{"formula": "ilmenite CdTiO3", "sg": "R-3", "lab value": "volume = 11.85 Å³/atom (diffraction)", "xc": "PBEsol", "volume [Å³ per atom]": 11.8}
{"formula": "Sc4SnGeSe2", "sg": "P2/m", "xc": "r2SCAN", "volume [Å³ per atom]": 22.1}
{"formula": "YIrAl", "sg": "#189", "xc": "r2SCAN", "remark": "doubtful: it includes the strain energy of another functional's geometry", "energy of formation [eV per atom]": -1.00}
{"formula": "Cd2Mg4S3Se3", "sg": "#156", "xc": "PET-MAD-S 1.6+D3(BJ) (machine-learned potential)", "lowest optical phonon at the zone centre (negative if imaginary) [cm⁻¹]": 26.04}
{"formula": "Ba2ScBiO6", "sg": "Fm-3m", "xc": "r2SCAN", "mean electron mass [electron masses]": 0.53}
{"formula": "NbOBrI2", "sg": "C2/m", "xc": "GW (G₀W₀@r²SCAN)", "calculated band gap [eV]": 2.04}
{"formula": "Mn2AlIn", "sg": "P4/mmm", "xc": "PBEsol", "lowest optical phonon at the zone centre (negative if imaginary) [cm⁻¹]": -82.40}
{"formula": "Cu4Zn3", "sg": "#71", "xc": "HSE06", "energy of formation [eV per atom]": -0.10}
{"formula": "TaTi2O6", "sg": "#149", "xc": "SevenNet-l3i5 (machine-learned potential)", "lowest optical phonon at the zone centre (negative if imaginary) [cm⁻¹]": 78.74}
{"formula": "Ba2MnO3", "sg": "#164", "case": "pressure: 8 GPa", "lab value": "Ba2MnO3 (Cc) at ambient pressure: volume = 17.88 Å³/atom (diffraction)", "xc": "PET-OMat-S (machine-learned potential)", "volume [Å³ per atom]": 16.6}
{"formula": "C6H10N2O4", "sg": "#72", "lab value": "volume = 8.17 Å³/atom (293 K, diffraction)", "xc": "rVV10", "volume [Å³ per atom]": 8.0}
{"formula": "Fe13CoIr2", "sg": "#123", "xc": "MACE-MPA-0 (machine-learned potential)", "volume [Å³ per atom]": 12.3}
{"formula": "Sc2NiInO6", "sg": "#146", "xc": "PBEsol", "density of states within about 0.2 eV of the Fermi level [states/eV per atom]": 0.355, "spin polarisation near the Fermi level [%]": 99.96, "largest spin moment on one atom [μB]": 0.733}
{"formula": "Bi-IV", "sg": "Cmce", "case": "-0.75% biaxial strain in the (010) plane", "lab value": "unstrained Bi (R-3m): volume = 35.39 Å³/atom (diffraction)", "xc": "HSE06", "volume [Å³ per atom]": 31.4}
{"formula": "zinc monosulfide", "sg": "#156", "case": "(11-20) plane strained biaxially by -1.6%", "xc": "r2SCAN", "strain normal to the (11-20) plane [%]": 1.300}
{"formula": "RuNi3Al4", "sg": "#123", "xc": "r²SCAN+rVV10", "density of states within about 0.2 eV of the Fermi level [states/eV per atom]": 0.353}
{"formula": "CrFe5Cu2", "sg": "#139", "xc": "PBEsol", "remark": "doubtful; without LO-TO splitting", "top optical phonon [cm⁻¹]": 283}
{"formula": "C22F14", "sg": "P21/c", "case": "-1% biaxial strain in the (010) plane", "xc": "r²SCAN+D3(BJ)", "hole mass (harmonic mean over directions) [m_e]": 2.157}
{"formula": "Zn7CuO8", "sg": "#123", "case": "(110) plane strained biaxially by +2%", "xc": "r2SCAN", "lattice constant a [Å]": 4.279, "lattice constant c [Å]": 8.635, "density [g/cm³]": 6.823, "mean distance to the nearest neighbour [Å]": 2.139, "shortest distance from Cu to its first shell of neighbours [Å]": 2.138, "longest distance from Cu to its first shell of neighbours [Å]": 2.140}
{"formula": "C15H10O2", "sg": "#2", "case": "pressure: 3 GPa", "xc": "r²SCAN+D3(BJ)", "hole mass (harmonic mean over directions) [m_e]": 1.451}
{"formula": "Hf4FeCu3", "sg": "#47", "case": "(001) plane strained biaxially by +1.6%", "xc": "PET-OMat-S (machine-learned potential)", "volume [Å³ per atom]": 16.8}
{"formula": "Co2PdPt2", "sg": "#12", "case": "in the Co2PdNi2 lattice", "xc": "optPBE-vdW", "calculated band gap [eV]": 0.00}
{"formula": "ZnH12TeO9", "sg": "R3", "xc": "PBEsol", "remark": "without LO-TO splitting", "top optical phonon [cm⁻¹]": 3095}
{"formula": "HfWCSi", "sg": "R3m", "xc": "rSCAN", "remark": "doubtful: the average over energy may be far from the value at the Fermi level itself, and can even change the other way", "density of states within about 0.2 eV of the Fermi level [states/eV per atom]": 0.254}
{"formula": "perfluoromethane", "sg": "#36", "lab value": "CF4 (C2/c): volume = 13.28 Å³/atom (diffraction)", "xc": "rev-vdW-DF2", "volume [Å³ per atom]": 13.6}
{"formula": "HfZrO4", "sg": "Pmmn", "xc": "r2SCAN", "energy of formation [eV per atom]": -3.83}
{"formula": "wurtzite-stannite MgCu2SiSe4", "xc": "r2SCAN", "hole mass (harmonic mean over directions) [m_e]": 0.535}
{"formula": "MgCdHgTe3", "sg": "#20", "xc": "PBEsol", "remark": "doubtful", "mean electronic relative permittivity": 9.603, "long-wavelength refractive index (mean over directions)": 3.099}
{"formula": "C20H8Cl4N2", "sg": "P21/c", "case": "at 1 GPa", "xc": "HSE06+D3(BJ)", "calculated band gap [eV]": 0.87}
{"formula": "beta-bismuth iron oxide", "case": "pressure: 4 GPa", "lab value": "BiFeO3 (R3c) at ambient pressure: density = 8.31 g/cm³ (polycrystal, pycnometer)", "xc": "r2SCAN", "remark": "not the ground state", "lattice constant a [Å]": 5.638, "lattice constant b [Å]": 7.763, "lattice constant c [Å]": 5.407, "density [g/cm³]": 8.780, "mean distance to the nearest neighbour [Å]": 2.072, "shortest distance from Fe to its first shell of neighbours [Å]": 2.018}
{"formula": "Sn2ZrS3Te3", "sg": "#156", "case": "uniaxial strain ∥ [11-20]: +1.6%, transverse dimensions constant", "xc": "r²SCAN+rVV10", "mean distance to the nearest neighbour [Å]": 2.736, "shortest distance from Sn to its first shell of neighbours [Å]": 2.623, "longest distance from Sn to its first shell of neighbours [Å]": 2.908}
{"formula": "LaMn2Sn2", "sg": "#139", "xc": "MS-PBEl", "remark": "not the ground state", "density of states within about 0.2 eV of the Fermi level [states/eV per atom]": 0.704, "spin polarisation near the Fermi level [%]": -55.69, "largest spin moment on one atom [μB]": 3.786}